| Formula | Space group | System | experiment | Method | Remark | Result |
|---|---|---|---|---|---|---|
| ZrGeO$_{4}$ | Cmmm | under an applied pressure of 2 GPa | ZrGeO4 (I41/a) at ambient pressure: volume 10.41 Å³/atom (diffraction) | r²SCAN | - | cell volume per atom 11.1 Å^3/atom |
| HfSe | P$\bar{6}$m2 | - | - | PET-OMat-S (machine-learned potential) | without LO-TO splitting | highest phonon wavenumber at q = 0 (without LO–TO splitting) 211 cm-1 |
| Zn$_{2}$CdGe$_{3}$As$_{6}$ | C2 | - | - | LDA | doubtful: it includes the strain energy of another functional's geometry | formation energy per atom -0.06 eV atom⁻¹ |
| ordered In$_{0.5}$Ga$_{0.25}$Al$_{0.25}$As$_{0.75}$P$_{0.25}$ | Cm | (001)-plane biaxial strain: +2% | - | MACE-MPA-0+D3(BJ) (machine-learned potential) | - | E$_{strained}$ − E$_{unstrained}$ 5.508 meV/atom; mean in-plane stress σ$_{∥}$ (positive = tensile) 1.773 GPa |
| Al$_{2}$B$_{2}$P$_{3}$As | P3m1 | under +4.5% shear between [0001] and [11$\bar{2}$0] | - | r2SCAN+D3(BJ) | - | computed band gap E$_{g}$ 0.29 eV |
| 2H-ScCuO$_{2}$ | P6$_{3}$/mmc | uniaxial ε_[1$\bar{1}$00] = -3%, ε$_{⊥}$ = 0 | - | SevenNet-0 (machine-learned potential) | - | E$_{strained}$ − E$_{unstrained}$ 6.882 meV/atom; uniaxial normal stress (compression negative) -5.802 GPa |
| AlBN$_{2}$ | P$\bar{4}$m2 | - | - | PET-MAD-S 1.6 (machine-learned potential) | - | formation energy per atom -1.21 eV atom⁻¹ |
| V$_{4}$TiO$_{8}$ | C2/m | at the lattice parameters of Al$_{4}$TiO$_{8}$ | - | r²SCAN | - | ⟨d$_{NN}$⟩ 1.897 Å; V-site bond distance averaged over the first neighbor shell 1.964 Å |
| NbMo6 | R-3m | - | - | GAM | - | N(E) within ~0.2 eV of E$_{F}$ 0.513 states/eV per atom |
| BSeF | P3m1 | - | - | r2SCAN+rVV10 | doubtful: it includes the strain energy of another functional's geometry | formation energy per atom -1.40 eV atom⁻¹ |
| Sr$_{2}$Sb$_{2}$O$_{7}$ weberite | - | - | band gap 4.0 eV (weberite) | HSE06 | - | computed band gap E$_{g}$ 3.27 eV |
| MgRhCuIn | Pmmm | - | - | r2SCAN+SOC | - | formation energy per atom -0.33 eV atom⁻¹ |
| MoAs | P$\bar{6}$m2 | -1% axial strain in the [0001] direction | - | r²SCAN | - | phonon-induced electrical resistivity parallel to the basal plane at 300 K 15.81 uOhm cm; phonon resistivity ρ$_{ph}$ parallel to c at T = 300 K 11.80 uOhm cm; electron-phonon coupling strength λ 0.258; electronic mean free path at T = 300 K 9.199 nm |
| AgCu$_{2}$Al | I$\bar{4}$m2 | - | - | r²SCAN | - | cell volume per atom 13.6 Å^3/atom |
| SrCu2O2 | I41/amd | -1% uniaxial strain along [001] | - | r²SCAN | - | E$_{strained}$ − E$_{unstrained}$ 0.728 meV/atom; uniaxial normal stress (compression negative) -1.466 GPa |
| TaMo$_{3}$Au$_{2}$ | Amm2 | - | - | r²SCAN | - | formation energy per atom 0.08 eV atom⁻¹ |
| Hf2ZrSe4Te2 | P3m1 | - | - | rVV10 | - | lowest zone-center optical phonon frequency (negative if imaginary) 17.73 cm-1 |
| ordered Mg$_{0.4}$Cd$_{0.6}$Se$_{0.2}$S$_{0.8}$ | Cm | - | - | HSE06 | doubtful: it includes the strain energy of another functional's geometry | E$_{mix}$ (ref. Mg$_{2}$Cd$_{3}$Se$_{5}$ and Mg$_{2}$Cd$_{3}$S$_{5}$, both Cm) 10.45 meV/atom |
| KNa$_{2}$P | R3m | - | - | r²SCAN | - | computed band gap E$_{g}$ 0.42 eV |
| W$_{3}$Fe$_{5}$ | P4/mmm | - | - | LDA | - | N(E) within ~0.2 eV of E$_{F}$ 1.034 states/eV per atom; spin polarization P close to the Fermi level -6.16 %; maximum local spin moment 1.732 μB |
| ScTiCo$_{4}$ | F$\bar{4}$3m | - | - | PET-OMat-S (machine-learned potential) | - | formation energy per atom -0.31 eV atom⁻¹ |
| ordered Ge$_{0.1}$Sn$_{0.9}$ | R3m | (0001)-plane biaxial strain: -1.5% | - | SCAN | - | N(E) within ~0.2 eV of E$_{F}$ 0.079 states/eV per atom |
| AgCuF$_{6}$ | P312 | under +1.2% shear between [11$\bar{2}$0] and [1$\bar{1}$00] | - | PET-OMat-S (machine-learned potential) | - | lowest zone-center optical phonon frequency (negative if imaginary) 127.0 cm-1 |
| Mg$_{4}$SnSe$_{5}$ | Immm | - | - | r²SCAN | - | lowest zone-center optical phonon frequency (negative if imaginary) 63.66 cm-1 |